Relaxed structures from a DFT study of Br on O's site in BaTiO3 (P4mm)

They can include metastable forms and reference structures, such as a clean host or a free molecule. Learned potentials proposed many of the starting structures, and made any amorphous part.

A periodic cell (Ba12BrO35Ti12, charge +1), relaxed in r2SCAN with forces of up to 0.31 eV/Å left:
60
Lattice="-3.972 -7.944 -4.1134 3.972 -7.944 4.1134 -7.944 3.972 4.1134" pbc="T T T"
Ti -5.915 -5.97 -2.159
O -1.967 -11.899 -2.032
O -3.934 -9.918 -2.046
O -5.944 -7.938 -2.033
O -7.93 -5.949 -2.033
O -1.965 -7.936 -1.895
O -3.957 -5.95 -1.894
O -1.973 -3.983 -1.889
Ti -1.992 -5.957 -1.644
Ba -0.126 -11.809 -0.035
Ba -3.984 -7.953 0.003
Ba 0.028 -7.983 0.043
Ba -7.821 -4.077 -0.024
Ba -4.025 -3.94 0.044
Ba 0.034 -3.934 0.04
Ba -0.136 -0.11 -0.037
O -1.921 -13.894 0.105
O -1.983 -9.906 0.116
O -5.94 -5.971 0.117
O -9.913 -5.881 0.073
O -6.018 -1.98 0.133
O -2.004 -2.006 0.092
O -1.977 -5.964 0.16
Ti -5.999 -9.934 1.704
Ti 1.929 -9.997 1.999
O -3.973 -9.936 1.996
Ti -2.06 -9.919 1.968
O -5.963 -7.967 1.999
Ti -5.966 -6.007 1.964
Ti -9.957 -5.906 1.966
Ti -6.027 -1.988 1.994
Ti -2.051 -1.998 1.957
O -1.968 -11.907 2.11
O 0.023 -9.94 2.115
O -1.972 -7.947 2.136
O 1.992 -7.932 2.095
O -7.923 -5.953 2.093
O -3.956 -5.967 2.124
O 0.004 -5.955 2.112
O -5.965 -3.969 2.12
O -1.977 -3.986 2.102
O -3.964 -1.983 2.089
O -5.955 0.018 2.102
Ti -1.968 -5.944 2.17
O -7.95 -1.976 2.222
O -1.978 -1.991 4.026
Ba -4.006 0.03 4.045
Ba 0.001 -7.954 4.112
Ba -3.871 -7.843 4.126
O -1.953 -5.945 4.147
Ba -4.031 -4 4.071
Ba 0.048 -3.981 4.074
Br -5.962 -9.949 4.163
O -5.961 -6.027 4.245
O -5.969 -1.978 4.207
Ti -1.98 -5.915 6.119
O -1.981 -3.972 6.081
Ti -5.947 -1.999 6.051
O -3.954 -1.99 6.074
O -3.929 -5.957 6.2

A periodic cell (Ba12BrO35Ti12, charge +1), relaxed in r2SCAN with forces of up to 0.12 eV/Å left:
60
Lattice="-3.972 -7.944 -4.1134 3.972 -7.944 4.1134 -7.944 3.972 4.1134" pbc="T T T"
Ti -5.939 -5.961 -2.159
O -5.885 -7.95 -1.985
Br -1.983 -7.945 -1.953
O -7.916 -5.969 -2.013
O -3.944 -5.829 -2.022
O -1.985 -3.822 -1.956
Ba -7.884 -3.971 -0.116
Ba -4.013 -3.934 0.013
O -1.973 -13.932 0.117
O -1.995 -10 0.108
O -5.951 -9.95 0.133
Ba -4.097 -7.939 0.124
Ba 0.092 -7.937 0.109
O -5.968 -5.947 0.119
O -1.994 -5.877 0.102
O -5.968 -1.98 0.112
O -1.975 -1.963 0.114
Ti -1.993 -9.937 1.931
Ti -9.943 -6.317 1.904
Ti -1.998 -5.941 1.929
Ti -9.949 -1.627 1.91
Ti -5.974 -9.937 1.986
Ti -6.01 -5.947 1.968
Ti -6 -1.975 1.953
Ti -1.969 -2 1.951
O -1.982 -11.91 2.108
O -7.946 -9.963 2.103
O -3.969 -9.927 2.106
O 0.013 -9.896 2.093
O -5.959 -7.945 2.107
O -1.993 -7.932 2.075
O 1.993 -7.944 2.131
O -7.969 -6.074 2.086
O 0.011 -5.984 2.091
O -3.987 -5.945 2.093
O -6.021 -3.966 2.11
O -1.991 -3.975 2.117
O 0.026 -2.119 2.083
O -3.961 -1.991 2.09
O -7.959 -1.862 2.083
O -5.938 0.002 2.094
O -5.941 -11.922 2.167
O 1.991 -4.12 2.162
Ba -3.929 -7.897 4.035
Ba -3.928 -0.049 4.029
Ba -7.965 -7.926 4.078
Ba -0.027 -7.946 4.111
Ba -3.943 -3.972 4.05
Ba -0.035 -4.009 4.124
Ba -7.962 -0.017 4.077
O -5.956 -9.787 4.21
O -5.957 -5.929 4.219
O -1.98 -5.949 4.241
O -5.95 -2.006 4.225
O -5.95 1.836 4.203
Ti -1.989 -5.979 6.086
Ti -5.954 -5.881 6.06
Ti -5.954 -2.063 6.065
O -3.969 -5.94 6.211
Ba -4.018 -3.98 8.139

A periodic cell (Ba26BrO77Ti26, charge +1), relaxed in r2SCAN:
130
Lattice="11.9159 3.972 0 0 11.9159 -4.1134 3.972 0 12.3402" pbc="T T T"
Ti 9.903 9.947 -2.163
Ti 1.963 9.943 -2.119
Ti 5.953 9.918 -2.12
Ti 9.883 13.883 -2.123
O 1.98 7.94 -1.994
O 5.96 7.935 -1.991
O 3.973 9.923 -1.989
O 7.943 9.925 -1.993
O 11.908 9.932 -2.011
O 5.946 11.905 -1.99
O 9.916 11.908 -1.991
O 7.93 13.898 -1.99
O 11.903 13.895 -1.992
O 1.977 11.917 -1.86
Ba 7.925 3.961 -0.013
Ba 4.076 4.082 -0.024
Ba 3.954 7.93 -0.017
Ba 7.939 7.932 -0.015
Ba 11.802 8.056 -0.028
Ba 3.991 11.867 0.042
Ba 7.928 11.909 -0.018
Ba 11.913 11.904 -0.02
Br 1.978 1.984 0.051
O 5.89 1.986 0.145
O 1.98 5.897 0.139
O 5.98 5.974 0.129
O 9.979 5.95 0.113
O 1.975 9.904 0.139
O 5.958 9.904 0.117
O 9.902 9.944 0.124
O 9.918 13.887 0.117
Ti 5.904 1.988 2
Ti 1.974 5.918 1.985
Ti 9.943 5.949 1.978
Ti 5.967 5.97 1.984
Ti 1.966 9.886 1.975
Ti 5.951 9.912 1.968
Ti 9.905 9.931 1.972
Ti 9.91 13.886 1.968
O 5.952 3.978 2.121
O 9.926 3.967 2.115
O 3.975 5.952 2.116
O 7.96 5.956 2.114
O 1.975 7.926 2.122
O 5.96 7.938 2.119
O 9.93 7.941 2.109
O 3.967 9.909 2.114
O 7.94 9.918 2.116
O 11.905 9.921 2.114
O 5.952 11.9 2.091
O 9.92 11.909 2.117
O 11.907 13.885 2.114
O 3.953 1.983 2.246
O 1.978 3.961 2.25
O 11.915 5.952 2.242
Ti 1.964 1.976 2.481
Ba 7.934 3.974 4.093
Ba 3.961 7.934 4.093
Ba 7.939 7.938 4.096
Ba 3.947 11.863 4.072
Ba 7.952 11.888 4.062
Ba 11.899 11.906 4.09
O 5.954 1.985 4.215
Ba 11.868 3.925 4.159
Ba 3.997 4.013 4.154
O 5.961 5.976 4.232
O 9.915 5.958 4.249
Ba 11.871 7.976 4.154
O 5.952 9.904 4.207
O 9.918 9.929 4.232
O 9.935 13.895 4.21
O 13.882 13.886 4.229
O 1.966 1.983 4.297
O 13.889 9.939 4.254
Ti 5.941 9.944 6.045
Ti 9.882 13.898 6.049
Ti 5.955 1.985 6.06
Ti 5.954 5.981 6.082
Ti 9.912 5.958 6.084
Ti 9.917 9.925 6.076
Ti 13.882 9.941 6.087
O 5.949 11.922 6.091
Ti 13.859 13.876 6.066
O 3.945 1.983 6.222
O 7.942 1.98 6.206
O 5.954 3.985 6.206
O 9.921 3.967 6.228
O 13.885 3.97 6.247
O 3.965 5.975 6.229
O 7.941 5.971 6.233
O 11.91 5.958 6.245
O 13.885 7.941 6.249
O 5.953 7.958 6.228
O 9.922 7.952 6.233
O 3.961 9.925 6.217
O 7.937 9.931 6.223
O 11.902 9.938 6.232
O 9.92 11.917 6.227
O 13.885 11.92 6.235
O 11.906 13.9 6.225
Ti 13.886 5.945 6.281
O 5.947 1.984 8.149
Ba 11.888 3.949 8.22
Ba 3.951 4.019 8.184
Ba 7.956 3.999 8.17
Ba 3.967 7.956 8.21
Ba 7.926 7.956 8.212
Ba 11.891 7.961 8.222
Ba 8.039 11.801 8.216
Ba 11.887 11.931 8.212
Ba 15.771 15.763 8.21
O 5.954 5.988 8.323
O 9.928 5.966 8.342
O 13.875 5.952 8.29
O 13.883 9.944 8.341
O 9.938 9.911 8.364
O 5.949 9.98 8.373
O 13.866 13.88 8.362
Ti 5.935 1.988 9.938
O 3.964 1.984 10.192
O 7.933 1.987 10.208
O 5.951 3.965 10.204
Ti 5.951 5.953 10.161
Ti 9.931 5.97 10.177
Ti 13.902 5.951 10.198
O 9.93 3.974 10.334
O 13.891 3.979 10.328
O 7.944 5.96 10.331
O 11.93 5.955 10.328
O 13.894 7.933 10.324

A periodic cell (Ba12BrO35Ti12, charge +1), relaxed in HSE06 with forces of up to 0.11 eV/Å left:
60
Lattice="-3.972 -7.944 -4.1134 3.972 -7.944 4.1134 -7.944 3.972 4.1134" pbc="T T T"
Ti -5.995 -5.97 -2.174
O -3.886 -9.917 -2.038
O -5.919 -7.942 -2.031
O -7.861 -5.952 -2.031
O -1.949 -7.928 -1.866
O -1.959 -3.974 -1.864
O -3.905 -5.952 -1.84
Ti -2.082 -5.966 -1.633
Ba -0.137 -11.821 -0.043
Ba -4.013 -7.972 0.006
Ba 0.015 -7.988 0.03
Ba -7.828 -4.097 -0.04
Ba -4.058 -3.923 0.044
Ba 0.023 -3.928 0.024
O -1.902 -13.896 0.138
O -1.967 -9.919 0.132
O -5.934 -5.966 0.146
O -9.901 -5.875 0.112
O -6.019 -1.977 0.145
O -1.986 -1.996 0.113
O -1.955 -5.962 0.166
Ti -6.069 -9.964 1.701
Ti 1.88 -10.01 1.989
O -3.926 -9.936 2
Ti -2.105 -9.922 1.954
O -5.939 -7.959 1.994
Ti -6.03 -6.04 1.952
Ti -10.005 -5.903 1.955
Ti -6.095 -2.006 1.978
Ti -2.099 -1.976 1.954
O -1.944 -11.91 2.113
O 0.063 -9.939 2.122
O -9.889 -7.929 2.086
O -1.955 -7.942 2.134
O 2.013 -7.926 2.097
O -7.87 -5.954 2.106
O -3.896 -5.96 2.136
O 0.061 -5.954 2.118
Ti -2.043 -5.926 2.141
O -1.959 -3.997 2.104
O -5.946 -3.948 2.118
O -3.919 -1.976 2.086
O -5.928 0.045 2.093
O -7.907 -1.963 2.218
Ba 0.028 -3.981 4.049
O -1.967 -1.994 4.042
Ba -4.043 0.028 4.038
Ba -0.022 -7.956 4.084
Ba 3.83 -8.045 4.06
Ba -3.885 -7.846 4.112
Ba -4.073 -3.996 4.064
Br -5.938 -9.942 4.159
O -1.946 -5.955 4.161
O -5.967 -1.973 4.217
O -5.951 -6.032 4.269
Ti -6.025 -1.997 6.023
Ti -2.038 -5.927 6.068
O -1.948 -3.97 6.066
O -3.912 -1.995 6.054
O -3.869 -5.948 6.198

A periodic cell (Ba12BrO35Ti12, net moment 1 μB), relaxed in HSE06 with forces of up to 0.15 eV/Å left:
60
Lattice="-3.972 -7.944 -4.1134 3.972 -7.944 4.1134 -7.944 3.972 4.1134" pbc="T T T"
Ti -5.911 -5.974 -2.172
O -1.966 -11.913 -2.026
O -3.915 -9.904 -2.038
O -5.941 -7.893 -2.027
O -7.934 -5.946 -2.02
O -1.956 -7.944 -1.877
O -3.943 -5.948 -1.879
O -1.958 -3.971 -1.865
Ti -1.991 -5.943 -1.633
Ba -0.119 -11.81 -0.051
Ba -3.999 -7.958 -0.021
Ba -7.823 -4.092 -0.035
Ba -4.039 -3.934 0.024
O -1.909 -13.89 0.127
O -1.974 -9.94 0.115
O -5.942 -5.956 0.148
O -1.977 -5.963 0.132
O -9.903 -5.877 0.131
O -2.003 -1.966 0.1
O -6.033 -1.993 0.17
Ti -6.032 -9.964 1.695
Ti -2.088 -9.906 1.939
Ti -5.965 -6.031 1.949
O -3.969 -9.95 1.975
Ti 1.919 -10 2
O -5.947 -7.952 2
Ti -9.963 -5.884 1.966
Ti -6.038 -1.991 1.984
Ti -2.068 -2.033 1.954
O -1.964 -11.929 2.117
O 0.047 -9.954 2.12
O -1.97 -8.047 2.135
O 2 -7.921 2.098
O -7.908 -5.953 2.111
O -3.973 -5.96 2.141
Ti -1.977 -5.955 2.145
O 0.031 -5.958 2.127
O -5.961 -3.957 2.133
O -1.977 -3.879 2.094
O -3.973 -1.965 2.089
O -5.957 0.01 2.119
O -7.948 -1.974 2.246
O -1.984 -1.961 4.041
Ba -4.011 0.037 4.041
Ba 3.844 -8.057 4.064
Ba 0.004 -7.962 4.1
Ba -3.869 -7.839 4.119
Ba -7.911 -4.027 4.142
Ba -4.046 -4.004 4.067
Ba 0.042 -3.984 4.056
Ba -7.9 0.059 4.143
Br -5.946 -9.942 4.156
O -1.956 -5.959 4.241
O -5.97 -1.98 4.229
O -5.953 -6.028 4.283
Ti -5.972 -1.991 6.03
Ti -1.98 -5.922 6.07
O -1.98 -3.946 6.069
O -3.94 -1.986 6.065
O -3.912 -5.953 6.22

A periodic cell (Ba12BrO35Ti12, charge +1), relaxed in DD-RSH-CAM with forces of up to 0.15 eV/Å left:
60
Lattice="-3.972 -7.944 -4.1134 3.972 -7.944 4.1134 -7.944 3.972 4.1134" pbc="T T T"
Ti -5.999 -5.967 -2.168
O -3.887 -9.916 -2.038
O -5.923 -7.94 -2.03
O -7.862 -5.949 -2.034
O -1.952 -7.927 -1.86
O -1.963 -3.969 -1.856
O -3.894 -5.952 -1.827
Ti -2.077 -5.964 -1.626
Ba -0.14 -11.82 -0.047
Ba -4.014 -7.974 0.001
Ba 0.017 -7.99 0.029
Ba -7.823 -4.097 -0.04
Ba -4.062 -3.92 0.042
O -1.967 -9.922 0.136
O -9.902 -5.865 0.122
O -1.989 -1.994 0.124
O -1.896 -13.897 0.155
O -5.941 -5.964 0.154
O -1.954 -5.964 0.175
O -6.021 -1.977 0.161
Ti -6.062 -9.978 1.691
Ti -2.1 -9.918 1.945
Ti -6.037 -6.049 1.946
Ti -10.001 -5.9 1.95
Ti 1.88 -10.009 1.987
O -3.926 -9.937 1.994
O -5.941 -7.949 1.988
Ti -6.088 -2.013 1.986
Ti -2.095 -1.974 1.957
O -1.948 -11.911 2.112
O 0.059 -9.943 2.119
O -9.89 -7.929 2.086
O -1.961 -7.947 2.134
O 2.012 -7.928 2.095
O -7.878 -5.954 2.105
O -3.895 -5.962 2.134
O 0.073 -5.954 2.117
Ti -2.049 -5.924 2.125
O -1.964 -4.002 2.105
O -5.948 -3.943 2.122
O -3.917 -1.977 2.091
O -5.929 0.06 2.092
O -7.899 -1.96 2.226
Ba 0.032 -3.983 4.043
O -1.967 -1.994 4.037
Ba -4.045 0.029 4.038
Ba -0.021 -7.959 4.079
Ba 3.827 -8.049 4.056
Ba -3.878 -7.847 4.111
Ba -4.077 -4.002 4.064
Ba -7.919 0.05 4.135
Br -5.946 -9.94 4.157
O -1.949 -5.955 4.161
O -5.963 -1.972 4.222
O -5.955 -6.041 4.279
Ti -2.04 -5.935 6.048
Ti -6.019 -1.996 6.02
O -3.903 -1.997 6.046
O -1.951 -3.966 6.055
O -3.871 -5.946 6.194

A periodic cell (Ba12BrO35Ti12, net moment 1 μB), relaxed in DD-RSH-CAM with forces of up to 0.17 eV/Å left:
60
Lattice="-3.972 -7.944 -4.1134 3.972 -7.944 4.1134 -7.944 3.972 4.1134" pbc="T T T"
Ti -5.913 -5.973 -2.174
O -1.964 -11.914 -2.028
O -3.909 -9.899 -2.035
O -5.942 -7.889 -2.024
O -7.933 -5.941 -2.018
O -1.954 -7.94 -1.875
O -3.943 -5.946 -1.877
O -1.959 -3.975 -1.86
Ti -1.991 -5.942 -1.636
Ba -0.121 -11.811 -0.054
Ba -3.998 -7.958 -0.024
Ba -7.817 -4.093 -0.032
Ba -4.038 -3.93 0.027
O -1.907 -13.89 0.138
O -1.971 -9.942 0.117
O -1.979 -5.964 0.118
O -9.9 -5.87 0.136
O -2.005 -1.963 0.114
O -5.943 -5.956 0.152
O -6.037 -1.994 0.189
Ti -6.029 -9.959 1.69
Ti -2.089 -9.91 1.927
Ti -5.961 -6.03 1.943
O -3.967 -9.955 1.963
Ti 1.92 -10 1.999
O -5.955 -7.954 1.987
Ti -9.962 -5.885 1.958
Ti -6.039 -1.99 1.991
Ti -2.072 -2.032 1.96
O -1.964 -11.927 2.119
O 0.053 -9.96 2.122
O -1.971 -8.061 2.139
O 2.001 -7.924 2.098
O -7.907 -5.953 2.113
O -3.985 -5.964 2.141
Ti -1.977 -5.958 2.134
O 0.043 -5.96 2.124
O -5.964 -3.956 2.135
O -1.979 -3.869 2.098
O -3.973 -1.962 2.092
O -5.96 0.015 2.121
O -7.946 -1.971 2.249
O -1.986 -1.959 4.043
Ba -4.02 0.041 4.037
Br -5.943 -9.944 4.15
Ba 3.84 -8.057 4.064
Ba 0.001 -7.965 4.101
Ba -3.865 -7.837 4.122
Ba -7.909 -4.028 4.141
Ba -4.051 -4.01 4.065
Ba 0.043 -3.985 4.051
Ba -7.902 0.063 4.145
O -1.954 -5.962 4.242
O -5.969 -1.982 4.235
O -5.954 -6.036 4.298
Ti -5.973 -1.993 6.026
Ti -1.981 -5.918 6.058
O -1.982 -3.947 6.061
O -3.935 -1.989 6.054
O -3.91 -5.954 6.226
